First-principles data

LiZnSb (space group F-43m) by HSE06 -> calculated lowest direct bandgap 1.60 eV
CdCaP₈ (space group P1) by r2SCAN -> E_f -0.36 eV atom⁻¹
MoCrO₄ (space group I4₁md) by r2SCAN -> calculated density 5.56 g/cm^3, atomisation energy per atom 5.64 eV atom⁻¹
NiAgCsF₆ (space group F222) by r²SCAN+U -> maximum local magnetic moment 1.04 μB, μ0M 0.00 T
In₄P₂S₃ (space group Imm2) by HSE06 -> calculated bandgap energy 1.73 eV
TiBaNa₂O₄ (space group I4̄2m) by HSE06 -> calculated lowest direct bandgap 5.89 eV
FeLa₃N₄H (space group I4/mcm) by r2SCAN -> calculated density 6.74 g/cm^3, atomisation energy per atom 5.27 eV atom⁻¹
PdCs₂Br₄ (space group P4/mmm) by r2SCAN -> calculated density 3.83 g/cm^3, energy above the lowest-energy combination of other phases -22 meV/atom, atomisation energy per atom 2.93 eV atom⁻¹
HgRb₂SiTe₄ (space group I4̄2m) by HSE06 -> calculated lowest direct bandgap 1.90 eV, calculated density 5.19 g/cm^3, energy above the lowest-energy combination of other phases 7 meV/atom
CuMnO3 (space group Pnma) by r2SCAN -> net magnetic moment μ 0.40 μ_B/atom
NiLiO₂ (space group P2₁/c) by r²SCAN+rVV10 -> calculated lowest direct bandgap 0.78 eV; vs measured: NiLiO2 (R-3m): band gap 0.4 eV (powder)
NaMgGaH6 (space group P-31c) by HSE06 -> calculated bandgap energy 3.09 eV
Y₂Rb₂NF₅ (space group P4/mmm) by r2SCAN -> V/N 17.9 A^3/atom
SrSc2O4 (space group Cmcm) by HSE06 -> calculated bandgap energy 4.47 eV
AgLu₅Se₈ (space group C2/m) by r²SCAN+rVV10 -> E_f -1.84 eV atom⁻¹
PtZr₇Mg₂ (space group P4/mmm) by r2SCAN -> E_f -0.21 eV atom⁻¹
bracewellite (CrO₂H) by r²SCAN+U+rVV10 -> E_f -1.93 eV atom⁻¹; vs measured: Cr2O3(H2O) (phase not stated): formation enthalpy -358 kcal/mol (298 K)
IrHfGe (space group P6̄2m) by r2SCAN -> net magnetic moment μ 0.00 μ_B/atom
Ba2CaAl3Si3 (space group R32) by r2SCAN -> calculated density 3.36 g/cm^3, energy above the lowest-energy combination of other phases 33 meV/atom, atomisation energy per atom 3.87 eV atom⁻¹, density of states at the Fermi level 0.46 per eV per atom
α-GaAsO₄ by r2SCAN -> calculated density 4.20 g/cm^3, energy above the lowest-energy combination of other phases -60 meV/atom, atomisation energy per atom 4.50 eV atom⁻¹; vs measured: density 4.2 g/cm³ (hexagonal, calculated from X-ray cell)
SbBr₃ (space group R3c) by r2SCAN -> calculated density 3.85 g/cm^3, atomisation energy per atom 2.30 eV atom⁻¹; vs measured: SbBr3 (phase not stated): density 4.3 g/cm³ (298 K), cohesive energy 2.25 eV per atom (heats of formation)
ThVN3 (space group Pnma) by PBE -> V/N 11.7 A^3/atom
OsZrP (space group P6̄2m), no spin by PBE -> shear elastic modulus 77 GPa, E-modulus 208 GPa
TiBrF₃ (space group P4/mmm) by r²SCAN+rVV10 -> net magnetic moment μ 0.00 μ_B/atom
Fe₂CuLu₄O₁₂ (space group C2) by r²SCAN+U -> calculated bandgap energy 0.27 eV
Cd₂TlCsCl₆ (space group P2₁/m), no spin by r2SCAN -> E_f -1.54 eV atom⁻¹
NiAgCs₂F₆ (space group P4/mmm) by r²SCAN+U -> maximum local magnetic moment 1.71 μB, μ0M 0.00 T, energy change from FM to the most stable non-FM ordering -27 meV per magnetic atom
Au₂PbBaCl₄F₂ (space group Cmm2) by HSE06 -> calculated lowest direct bandgap 3.08 eV
Co₃B₂O₆ (space group C2) by r²SCAN+U -> calculated density 4.34 g/cm^3, energy above the lowest-energy combination of other phases 67 meV/atom
VCrRb₂Cl₆ (space group C2/m), element: V by PBEsol+U+V (U and V by linear response) -> largest atomic magnetic moment from PBEsol+U+V 3.46 μB
VRbO₂ (space group I4̄2d) by r²SCAN+U+rVV10 -> net magnetic moment μ 0.50 μ_B/atom
KCs₂OF (space group P1̄) by r2SCAN -> net magnetic moment μ 0.00 μ_B/atom